[PET-OMat-S+D3(BJ) (machine-learned potential)] bismuth niobium iodide BiNbI8 (C2/m, no. 12): K_0 = 13 GPa
[DFT (PBE)] scandium yttrium nitride Sc2YN3 (P-3m1, no. 164) (remark: doubtful: the gap is so narrow that the bands may be crossed or inverted): calculated minimum direct band gap = 0.750 eV
[DFT (PBEsol)] platinum nickel titanium silicide PtNi3TiSi (P3m1, no. 156): calculated band gap = 0.00 eV
[PET-OMAD-S (machine-learned potential)] B3 beryllium telluride: polycrystalline longitudinal elastic wave velocity v_l = 4.620 km s⁻¹, polycrystalline transverse sound velocity = 2.735 km s⁻¹, Debye characteristic temperature from elastic data = 321.3 K
[DFT (PBEsol)] TaVC2 (P4/mmm), at 5 GPa: density of electronic states g(E) within roughly 0.2 eV on either side of the Fermi level = 0.481 states/eV per atom, average Fermi velocity = 5.396 10⁵ m/s
[DFT (PBEsol)] FePdNi intermetallic (Imm2, no. 44): largest Fe–ligand distance in the first coordination shell = 2.791 Å
[rev-vdW-DF2] copper tin oxide CuSn3O4 (Fmm2, no. 42) (remark: doubtful): hole effective mass m_h* harmonically averaged over directions = 1.359 m0
[PET-OMat-S (machine-learned potential)] chromium niobate (CrNbO4) (Cmmm, no. 65): V/N = 11.4 Å^3/atom
[LAK] CaRh2 (Fd-3m), at 10 GPa: density of electronic states g(E) within roughly 0.2 eV on either side of the Fermi level = 0.928 states/eV per atom
[SevenNet-l3i5 (machine-learned potential)] hexagonal iron germanide: V/N = 14.4 Å^3/atom; vs expt.: FeGe (P213): volume = 12.89 Å³/atom (diffraction)
[DFT (PBEsol)] SbGaS3 (R3c, no. 161), at 0.5 gigapascals: elastic stiffness constant C44 = 1.75 GPa
[optB88-vdW] cadmium sulfide (CdS) (P63mc, no. 186): V/N = 26.5 Å^3/atom; vs expt.: CdS (F-43m): volume = 24.81 Å³/atom (diffraction)